{"compound": "CaMgSiO4", "space_group": "I-4", "method": "r2SCAN+rVV10", "theoretical bandgap [eV]": 5.37}
{"compound": "Rb2NaInF6", "space_group": "Fm-3m", "method": "hybrid DFT (HSE06)", "theoretical bandgap [eV]": 7.70}
{"compound": "bismuth telluride bromide (BiTeBr)", "space_group": "P3m1", "method": "hybrid DFT (HSE06)", "theoretical bandgap [eV]": 1.71, "measured": "band gap 0.62 eV"}
{"compound": "CsAu2F7", "space_group": "Cc", "method": "DFT-LDA", "theoretical bandgap [eV]": 1.93}
{"compound": "KSc2F7", "space_group": "Cmmm", "method": "hybrid DFT (HSE06)", "theoretical bandgap [eV]": 8.31}
{"compound": "Ba2OTe", "space_group": "P4/nmm", "method": "an optimally tuned hybrid with spin-orbit coupling", "theoretical bandgap [eV]": 3.14, "measured": "optical gap 3.0 eV (approximate value)"}
{"compound": "CsAgCdS2", "space_group": "Cmme", "method": "DD-RSH-CAM with spin-orbit coupling", "theoretical bandgap [eV]": 3.74, "measured": "CsAgCdS2 (alloy, I4/mmm): band gap 2.42 eV (diffuse reflectance)"}
{"compound": "KCaF3", "space_group": "Cmcm", "method": "hybrid DFT (HSE06)", "theoretical bandgap [eV]": 9.02, "measured": "KCaF3 (Pnma): band gap 10.86 eV"}